Computed values

According to MACE-MPA-0 (machine-learned potential), orthorhombic CHf3N3Ta in Pmmm, no. 47 has a compression modulus of 305 GPa.
According to HSE06+D3, alpha-mercury(II) sulfide (shear strain of +1.5% between the [0001] and [1-100] directions) (remark: without LO-TO splitting) has a highest phonon wavenumber at q = 0 (without LO–TO splitting) of 359 cm⁻¹. As measured, unstrained HgS (P3121) has a highest zone-centre phonon of 342 cm⁻¹ (Raman and infrared spectroscopy).
At the LDA level, monoclinic Cd2Pd2Sc in C2/m, no. 12 shows a volume per atom of 16.8 A^3/atom.
According to PBEsol, cubic AgTi3 in Pm-3n, no. 223 (-1% (001) biaxial strain) has a volume per atom of 16.0 A^3/atom. As measured, unstrained AgTi3 (P4/mmm) has a volume of 17.31 Å³/atom (diffraction).
According to PET-OMat-S (machine-learned potential), tetragonal GaGe2P in I-42d, no. 122 has a G_Hill of 39.87 GPa, a VRH Young's modulus of 97.66 GPa, a c11 of 98.13 GPa, a c12 of 39.41 GPa, a c13 of 39.99 GPa and a c33 of 97.32 GPa.
According to HSE06, rhombohedral Ba4ClHN2 in R-3m, no. 166 (at the lattice parameters of Sr4N2HCl) has a theoretical E_gap of 1.37 eV.
According to r²SCAN, LaZnGa in Imm2 has a ρ of 6.740 g/cm3, a mean NN distance of 2.787 Å, an a-axis length of 4.626 Å, a b lattice parameter of 7.686 Å, a lattice constant c of 7.595 Å and an avg. distance from Ga to its 3 NNs of 2.652 Å.
According to BEEF-vdW, tetragonal Cu2Hf2Pd in I4/mmm, no. 139 has a DOS near EF (about ±0.2 eV) of 0.972 states/eV per atom.
At the PET-OMat-S (machine-learned potential) level, tetragonal NbSi2Ti2 in P4/mbm, no. 127 (under uniaxial strain of -1.5% in the [110] direction) (remark: without LO-TO splitting) shows a highest phonon wavenumber at q = 0 (without LO–TO splitting) of 473 cm⁻¹.
According to MS0, trigonal As2Ga5InP4 in P3m1, no. 156 has a ΔHf of -0.35 eV/atom.
At the r2SCAN+rVV10 level, Cs4AuCuAs2 in C2/m (+1.5% uniaxial strain along [100]) shows a theoretical direct gap Eg,dir of 1.147 eV.
According to HSE06, rhombohedral Ba4MgSe5 in R-3m, no. 166 has an electron effective mass m* of 0.43 m_0.
According to PBEsol, monoclinic F4Gd3O4Y in Cm, no. 8 has a volume per atom of 13.4 A^3/atom.
According to PBEsol, rhombohedral Ge5SSe2Te2 in R3m, no. 160 (remark: without LO-TO splitting) has a highest phonon wavenumber at q = 0 (without LO–TO splitting) of 227 cm⁻¹.
According to HSE06, CdY2Ag in P4/mmm (+2.4% biaxial strain in the (001) plane, other dimensions held) has a DOS near EF (about ±0.2 eV) of 0.582 states/eV per atom, a mean Fermi velocity ⟨vF⟩ of 5.382 10⁵ m/s, an E_strained − E_unstrained of 12.43 meV per atom and a mean in-plane normal stress in the tension-positive convention of 3.194 GPa.
According to r²SCAN, tetragonal Nb2VZn in P4/mmm, no. 123 has a ρab (phonon-limited, 300 K) of 38.04 micro-ohm cm, a c-axis electron-phonon resistivity at room temperature of 49.16 micro-ohm cm, a λ of 0.892 and an electron MFP at room temperature of 2.544 nm.
At the LDA level, Ga2AlBN4 in P-42m shows an isotropic aggregate VS of 5.332 km s⁻¹ and a θD from the mean sound velocity of 836.5 K.
According to B1WC, SnSi3 in Pmmn has a theoretical direct gap Eg,dir of 1.115 eV.
According to PBEsol+DMFT, trigonal CNbTa in P31m, no. 157 has a largest local d moment surviving at long times in the paramagnet of 0.079 μ_B, an instantaneous d-shell moment (maximum over sites) of 1.689 μ_B and an effective mass enhancement of 1.044.
According to r²SCAN, GaAl2P2As in P3m1 (remark: without LO-TO splitting) has a highest phonon wavenumber at q = 0 (without LO–TO splitting) of 441 cm⁻¹.
According to HISS+SOC, monoclinic MgSSe2Te2Zn4 in Cm, no. 8 has a volume per atom of 24.9 A^3/atom.
According to N12, BaPdInGa in R3m has a volume per atom of 26.3 A^3/atom.
According to HSE06, Heusler GdInPd2 has a theoretical E_gap of 0.00 eV.
At the PBEsol level, cubic Ir6RhTi in Fm-3m, no. 225 shows a volume per atom of 14.0 A^3/atom.